Calculated properties

With DFT-PBEsol, we obtain for Sn2GeSiO8 (space group Pm, monoclinic) an incompressibility of 220 GPa.
Calculations on In2Ga2AlP5 (space group C222, orthorhombic) with GFN1-xTB (tight binding) yield an incompressibility of 72 GPa.
Calculations on sphalerite-type CdSe with DFT-PBE yield an incompressibility of 45 GPa. Measurements on CdSe (wurtzite, P63mc) find a bulk modulus of 53 GPa.
Calculations on hexagonal CdTe with DFT-PBEsol yield an incompressibility of 42 GPa. When CdTe (zincblende, F-43m) is measured, the bulk modulus is 42 GPa (powder, high-pressure XRD).
With PET-OMat-S (machine-learned potential), we obtain for In7AlN7As (space group Pm, monoclinic) an incompressibility of 107 GPa.
With PET-OMAD-S (machine-learned potential), we obtain for ordered Ge0.2Si0.8C (space group R3m, rhombohedral) an incompressibility of 206 GPa.
Calculations on NiRu3Si8 (space group Pm-3m, cubic) with DFT (LDA) yield an incompressibility of 180 GPa.
With SevenNet-l3i5 (machine-learned potential), we obtain for Ti3NbCo8 (space group R3m, rhombohedral) an incompressibility of 184 GPa.
With DFT-PBE, we obtain for zinc-blende SiGe (space group F-43m) an incompressibility of 75 GPa.
With PET-MAD-S 1.6 (machine-learned potential), we obtain for NaIn5S8 (space group F-43m, cubic) an incompressibility of 62 GPa.
With SevenNet-l3i5 (machine-learned potential), we obtain for WNbCSi (space group R3m) an incompressibility of 186 GPa.
Calculations on ordered Sn0.5Ge0.5 (space group F-43m, cubic) with GFN1-xTB (tight binding) yield an incompressibility of 65 GPa.
Calculations on In3GaAs2Bi2 (space group R3m, rhombohedral) with PET-OMAD-S (machine-learned potential) yield an incompressibility of 43 GPa.
Calculations on ordered Sb2S1.5Te1.5 (space group C2/m, monoclinic) with PBE+D3(BJ) yield an incompressibility of 35 GPa.
Calculations on ordered In0.5Ga0.5P (space group P-4m2, tetragonal) (using the InGaAs2 cell parameters) with DFT-PBE yield an incompressibility of 31 GPa.
Calculations on ZnSiN2 (space group P3m1) with DFT-PBEsol yield an incompressibility of 183 GPa.
Calculations on Hg3Bi2 (space group Pn-3m, cubic) with PET-MAD-S 1.6 (machine-learned potential) yield an incompressibility of 37 GPa.
With MACE-MPA-0 (machine-learned potential), we obtain for GdGa2AlO6 (space group Cm, monoclinic) an incompressibility of 128 GPa.
Calculations on ordered Zn0.8Cd0.2S (space group I-4m2, tetragonal) with SevenNet-0 (machine-learned potential) yield an incompressibility of 67 GPa.
Calculations on YLuO3 (space group P3m1, trigonal) with SevenNet-l3i5+D3(BJ) (machine-learned potential) yield an incompressibility of 148 GPa.
Calculations on ordered CdS0.5Te0.5 (space group R-3m, rhombohedral) with DFT-PBEsol yield an incompressibility of 67 GPa.
With DFT (LDA), we obtain for W (space group Im-3m, cubic) an incompressibility of 340 GPa. In experiments on it, the bulk modulus is 300 GPa (single crystal, from single-crystal elastic constants).
With PBE+D3(BJ), we obtain for 3R-NbS2 an incompressibility of 57 GPa. Experimentally, NbS2 (R3m) has a bulk modulus of 57 GPa (3-layer polytype, powder X-ray diffraction in a diamond anvil cell to 14 GPa).
Calculations on CoNi2B3 (space group C2/m) with PET-OMat-S (machine-learned potential) yield an incompressibility of 269 GPa.
Calculations on Mg (space group Fm-3m, cubic) with DFT-r2SCAN yield an incompressibility of 40 GPa. When Mg (P63/mmc) is measured, the bulk modulus is 34.1 GPa (298 K).
Calculations on InGa2Al2P5 (space group R3m, rhombohedral) with GFN1-xTB (tight binding) yield an incompressibility of 70 GPa.
With MACE-MPA-0 (machine-learned potential), we obtain for ilmenite-type ZnSiO3 (space group R-3) an incompressibility of 171 GPa. Experiment gives it a bulk modulus of 216 GPa (powder, static compression to 12 GPa).
With MACE-MPA-0 (machine-learned potential), we obtain for NbPt3 (space group Pm-3m, cubic) an incompressibility of 232 GPa.
With DFT-PBE, we obtain for PbCdS2 (space group R-3m) an incompressibility of 62 GPa.
With DFT-PBEsol, we obtain for CsCl-type PdLi (space group Pm-3m) an incompressibility of 84 GPa.
With PET-OMat-S+D3(BJ) (machine-learned potential), we obtain for Al3PAs2 (space group P63mc) an incompressibility of 78 GPa.
Calculations on TiTaGe2 (space group Pmm2) with MACE-MPA-0 (machine-learned potential) yield an incompressibility of 149 GPa.